Calculated properties

CaAl2S4 (space group #97), +1.6% uniaxial strain along [100] by HSEsol → calculated smallest direct gap 4.668 eV [experiment: unstrained CaAl2S4 (Fddd): band gap = 4.83 eV (single crystal, 13 K, optical absorption)]
Ga3Al3Sb2PAs3 (space group #8), +1.5% uniaxial strain along [100] by evGW0@PBEsol → calculated smallest direct gap 1.671 eV
RbAuS2O8 (space group P-1) by SOGGA11-X → calculated smallest direct gap 6.000 eV
chalcopyrite AgInSe2 by TM → calculated smallest direct gap 0.180 eV [experiment: band gap = 1.24 eV (chalcopyrite, 300 K)]
ordered Hg0.5Zn0.5Te (space group #156) by HSE06 hybrid DFT → calculated smallest direct gap 0.897 eV
delafossite CuGaO2 by AM05 → calculated smallest direct gap 1.625 eV [experiment: CuGaO2 (Pna21): band gap = 1.47 eV (powder, diffuse reflectance absorption edge)]
γ-Mg2GeO4, at 7.5 GPa by HSE06 hybrid DFT → calculated smallest direct gap 5.604 eV, hole mass (harmonic mean over directions) 0.926 m_e [experiment: Mg2GeO4 (spinel, Fd-3m): optical gap = 5.1 eV (film, spectroscopic ellipsometry)]
La2Zr2O7 (space group #227), +2.4% biaxial strain in the (111) plane by RS-DDH → calculated smallest direct gap 6.117 eV